PET-OMat-S+D3(BJ) (machine-learned potential) gives zinc telluride a volume of 28.2 Å^3/atom. Experiment gives it a volume of 28.08 Å³/atom (diffraction).
HSE06 gives Ca₃SrO₄ (Cmmm) a volume of 14.7 Å^3/atom.
PBEsol predicts that AlB₂N₃ (I-4m2) (12 GPa) has a volume of 7.0 Å^3/atom.
SOGGA gives In2SnS (I-42d) (+1.5% biaxial strain in the (001) plane) a volume of 30.4 Å^3/atom.
GAM predicts that InO (I4/mmm) has a volume of 19.5 Å^3/atom.
rev-vdW-DF2 predicts that TaNi₆In (P4/mmm) has a volume of 12.4 Å^3/atom.
HSE06+D3(BJ) gives Al2S2Te (C2/m) a volume of 21.9 Å^3/atom.
HSE06+D3(BJ) predicts that TiMo3S6Te2 (P3m1) (-1.5% biaxial strain in the (0001) plane) has a volume of 18.0 Å^3/atom.
r2SCAN predicts that ScCu₂GaO₄ (P-3m1) has a volume of 11.8 Å^3/atom.
r²SCAN+rVV10 gives Hf₃PtS₃Se₅ (P3m1) ((0001) in-plane biaxial strain of -1%) a volume of 22.9 Å^3/atom.
PBEsol gives Mg3Pt6CoNi2 (C2/m) a volume of 13.9 Å^3/atom.
LDA predicts that Cd₂SnPbPSb₃ (P1) has a volume of 31.3 Å^3/atom.
PBEsol predicts that CdAlAsO (Pca2₁) has a volume of 18.7 Å^3/atom.
r²SCAN+SOC gives LaNb2Ru3 (P4/mmm) a volume of 18.0 Å^3/atom.
optB88-vdW predicts that NiB₂ (P6₃/mmc) has a volume of 8.2 Å^3/atom.
PBEsol+D3(BJ) predicts that CsBiS₂ (R3m) has a volume of 28.5 Å^3/atom.
PET-OMAD-S (machine-learned potential) gives Sn₂Si₃ (Imm2) (4.5 GPa) a volume of 23.8 Å^3/atom.
r2SCAN predicts that MoP2 (P-6m2) has a volume of 16.4 Å^3/atom.
r²SCAN+D3(BJ)-ATM gives MgHfZrIn3 (I4/mmm) a volume of 21.6 Å^3/atom.
HSE06 predicts that BaCaZn₂Ga₂ (P-3m1) has a volume of 24.9 Å^3/atom.
PBEsol predicts that TaNbPt2Pd8 (C2/m) has a volume of 15.0 Å^3/atom.
PET-OMat-S (machine-learned potential) predicts that Mg₅Ni (P4/mmm) has a volume of 19.6 Å^3/atom.
MS-PBEl gives Mn₂CoGa (F-43m) ((111) in-plane biaxial strain of +1.6%) a volume of 13.1 Å^3/atom.
r²SCAN+rVV10 gives Sn₂Ge₃SeTe₄ (R3m) ((11-20) in-plane biaxial strain of -0.8%) a volume of 27.8 Å^3/atom.